First-principles data

Compound  Space group  Case  expt.  Functional  Remark  Result
2H-ZnSe  -  -  band gap = 2.8 eV (wurtzite, 0 K, direct)  RPBE+U  -  calculated bandgap 1.69 eV
Cs2Cd3N2Se  P6/mmm  -  -  PBE+D3  doubtful: it includes the strain energy of another functional's geometry  formation energy per atom 0.14 eV per atom
ordered Sn0.5Si0.5C  No. 160  -  -  PBE+D3  -  DOS within ~0.2 eV of EF 0.072 states/eV per atom; Voigt–Reuss–Hill shear modulus 94.66 GPa; Hill-averaged Young's modulus 229.4 GPa; C11 287.6 GPa; C12 55.85 GPa; C13 38.71 GPa
CuZr2  No. 12  -2.4% isotropic strain within the (010) plane  -  PBE  -  DOS within ~0.2 eV of EF 0.989 states/eV per atom
Sn2GeSi3N8  No. 6  strained +1.5% in shear between [010] and [100]  -  HSE06@PBE  -  calculated direct band gap 3.226 eV
PbGe5C2  P3m1  -  -  LDA  -  calculated bandgap 0.00 eV
CuSn2SbCl8  No. 99  -  -  LDA  -  calculated direct band gap 0.426 eV
neighborite (NaMgF3)  -  +0.75% isotropic strain within the (001) plane  -  r2SCAN  -  longest Mg–neighbour distance in the first coordination sphere 1.990 Å
Ge3Sn2SiN8  No. 6  +1% axial strain in the [100] direction  -  PBEsol  -  conduction-band effective mass 0.23 m0
ordered Mg0.6Zn0.4O  No. 166  -3% isotropic strain within the (0001) plane  -  PBE  -  average volume per atom 9.4 A^3/atom
ordered Cd0.5Mg0.5Te  No. 187  -  -  LDA  -  DOS within ~0.2 eV of EF 0.631 states/eV per atom
Sc2InGaN4  No. 65  -  -  PBE  -  bulk modulus B0 178 GPa
MgCd2  No. 12  +2% equibiaxial strain in (001), other strain components zero  -  r2SCAN  -  calculated bandgap 0.00 eV
Pb5S2Se2Te  No. 38  -  -  PBE  -  average volume per atom 30.5 A^3/atom
MgSiN2  No. 156  -  MgSiN2 (wurtzite-derived orthorhombic, Pna21): highest zone-centre phonon = 1026 cm⁻¹ (powder, Raman)  vdW-DF-C09  without LO-TO splitting  highest Γ-point phonon frequency 1029 cm-1
cubic SrTiO3  No. 221  -  volume = 11.85 Å³/atom (diffraction)  PBEsol  -  average volume per atom 11.8 A^3/atom